[HSE06] Sr₂Rh₃Al (R-3m): computed electronic band gap = 0.00 eV
[SevenNet-l3i5 (machine-learned potential)] Ni₅ZnAl₂ (Cmmm): cell volume per atom = 11.7 Å^3/atom
[AM05] Ba₃Sr₂N₂S₂ (Cm) (remark: doubtful: it includes the strain energy of another functional's geometry): excess enthalpy over a mechanical mixture of C2/m Sr₅N₂S₂ and C2/m Ba₅N₂S₂ = 10.9 meV atom⁻¹
[LDA] Be3HgTe4 (P-43m), -3% biaxial strain in the (110) plane: E_strained − E_unstrained = 15.59 meV atom⁻¹, average in-plane normal stress (+ tensile, − compressive) = -3.470 GPa
[PBEsol] Ca₃ZnO₄ (I4/mmm) (remark: doubtful): mh* (harmonic average over directions) = 1.051 m0
[PBEsol] BeO (I4/m), +1.5% biaxial strain in the (001) plane: computed direct band gap = 6.214 eV [lab value: unstrained BeO (wurtzite, P63mc): band gap = 10.6 eV]
[MACE-MPA-0 (machine-learned potential)] LaScTa₂O₈ (C2) (remark: without LO-TO splitting): top zone-centre optical mode = 766 1/cm
[PBEsol] BaPdO3 (R-3): bulk modulus B0 = 104 GPa
[OFR2] NiCu₂ (P-3m1), +1.5% uniaxial strain along [11-20]: cell volume per atom = 11.0 Å^3/atom
[PET-OMAD-S (machine-learned potential)] Y₆InBiO₂ (Fm-3m), +0.5% uniaxial strain along [110]: cell volume per atom = 21.3 Å^3/atom
[PBEsol] PbTe (P63/mmc) (remark: doubtful: differences from other cells or methods may come from unequal k-meshes, smearings or other settings): wavenumber of the lowest-lying optical phonon at the Brillouin zone centre (negative if imaginary) = 33.67 1/cm
[LDA] Pd₃Cu₅ (Cmmm), +0.8% uniaxial strain along [001] (remark: doubtful): electronic density of states near the Fermi level (within about 0.2 eV) = 0.409 states/eV per atom
[HSE06] BaPbO₃ (I4/mcm), on the lattice of BaZrO3: average nearest-neighbor distance ⟨dNN⟩ = 2.233 Å, average distance from the Pb site to its 6 nearest neighbors = 2.118 Å
[MACE-MPA-0 (machine-learned potential)] TaAu (Cmme): cell volume per atom = 18.0 Å^3/atom
[MN12-SX] ordered Cd₀.₅Hg₀.₅Se (P3m1): computed direct band gap = 0.479 eV
[r2SCAN] Mg2CdZnO4 (R-3m), at 15 GPa: cell volume per atom = 9.6 Å^3/atom
[mBEEF] perovskite Ti₃AlC: electronic density of states near the Fermi level (within about 0.2 eV) = 0.559 states/eV per atom
[PBEsol] Ca2Cu2PAs (P-6m2), -0.8% uniaxial strain along [1-100]: electronic density of states near the Fermi level (within about 0.2 eV) = 0.174 states/eV per atom, E_strained − E_unstrained = 0.652 meV atom⁻¹, uniaxial stress (+ tensile, − compressive) = -1.358 GPa
[HSE06] Pb₂GaNbO₆ (I4/m): computed direct band gap = 3.720 eV
[HSE06+D3] CuAgN2C2O2 (C2/m): mass per unit volume = 3.601 g/cc, average nearest-neighbor distance ⟨dNN⟩ = 1.413 Å, lattice parameter a = 10.44 Å, lattice constant c = 5.578 Å, β angle of the conventional unit cell = 90.67 degrees, mean separation ⟨d⟩ between silver and its 2 closest neighbors = 2.274 Å
[LDA] Mn2RhB2 (Cmmm): magnetic moment = 0.96 μ_B/atom
[PBEsol] ordered In₀.₂Ga₀.₈P₀.₄Sb₀.₆ (R3m), at 4 GPa: wavenumber of the lowest-lying optical phonon at the Brillouin zone centre (negative if imaginary) = 30.31 1/cm
[HSE06] Ti₂Ge₃C₅ (R3m): computed direct band gap = 2.330 eV
[PBEsol] Rh3Al2In (P4/mmm): electronic density of states near the Fermi level (within about 0.2 eV) = 0.290 states/eV per atom, Hill shear modulus = 93.10 GPa, Young's modulus E in the Hill approximation = 241.0 GPa, elastic stiffness coefficient c11 = 338.1 GPa, elastic stiffness coefficient c12 = 103.5 GPa, elastic stiffness coefficient c13 = 150.4 GPa
[PET-OMat-S (machine-learned potential)] Zr8CuAgGa2 (P422): bulk modulus B0 = 96 GPa
[PBEsol] Bi₂Se₃ (P2₁/m), -1.5% biaxial strain in the (100) plane: E_strained − E_unstrained = 2.658 meV atom⁻¹, average in-plane normal stress (+ tensile, − compressive) = -0.945 GPa
[WC] Li₂HgSiTe₄ (I-42m): cell volume per atom = 30.4 Å^3/atom
[r2SCAN] HfZrCB (P4/mmm): elastic stiffness coefficient c13 = 94.73 GPa, elastic stiffness coefficient c33 = 413.2 GPa, elastic stiffness coefficient c44 = 116.0 GPa, νH = 0.233, longitudinal wave velocity of the polycrystalline aggregate = 6.476 km/s, polycrystalline shear wave velocity = 3.820 km/s
[r2SCAN] Hg₃MoN₄ (Pmn2₁): effective mass of electrons = 1.21 m0
[HSE06] VSb₂ (I4/mcm), -2% biaxial strain in the (110) plane: cell volume per atom = 18.9 Å^3/atom [lab value: unstrained VSb2 (I4/mcm): volume = 20.18 Å³/atom (293 K, diffraction)]
[PBEsol] LiYAuIn (F-43m) (remark: doubtful: the gap is so narrow that the bands may be crossed or inverted): computed direct band gap = 1.081 eV
[r2SCAN] Ca₂CdNSb (P4/mmm): mass per unit volume = 5.068 g/cc, average nearest-neighbor distance ⟨dNN⟩ = 2.540 Å, lattice parameter a = 4.899 Å, lattice constant c = 4.483 Å, average distance from the Cd site to its 2 nearest neighbors = 2.242 Å